Au6In (space group R-3, no. 148), at 5 GPa
functional: r2SCAN
lattice constant a: 12.22 Å
lattice constant c: 2.858 Å
mean distance to the nearest neighbour: 2.813 Å
mean distance from the In site to its 8 nearest neighbours: 2.874 Å

Ru9Al (space group P-6m2, no. 187), -1% biaxial strain in the (11-20) plane
functional: MS1
density of states within about 0.2 eV of the Fermi level: 0.730 states/eV per atom

Ti2TaCu6 (space group P6/mmm, no. 191), at 4.5 GPa
functional: EAM (force field)
volume: 13.4 Å³ per atom

Ta7Ir (space group Pm-3, no. 200)
functional: r2SCAN
bulk modulus: 230 GPa

Cd2SeTe (space group P-4m2), +3% uniaxial strain along [100], other dimensions held
functional: LDA
remark: doubtful: the gap is so narrow that the bands may be inverted
electron effective mass: 0.03 electron masses

Pd8Ag (space group I4/mmm, no. 139), +2.4% biaxial strain in the (001) plane
functional: GFN1-xTB (tight binding)
volume: 16.3 Å³ per atom

L12 FePt3 (space group Pm-3m, no. 221), +0.8% biaxial strain in the (001) plane
functional: SevenNet-0 (machine-learned potential)
remark: not the ground state
volume: 14.7 Å³ per atom
measured: unstrained FePt3 (Pm-3m): volume = 14.42 Å³/atom (diffraction)

C12H10CuN12 (space group P-1, no. 2)
functional: rVV10
theoretical band gap: 1.07 eV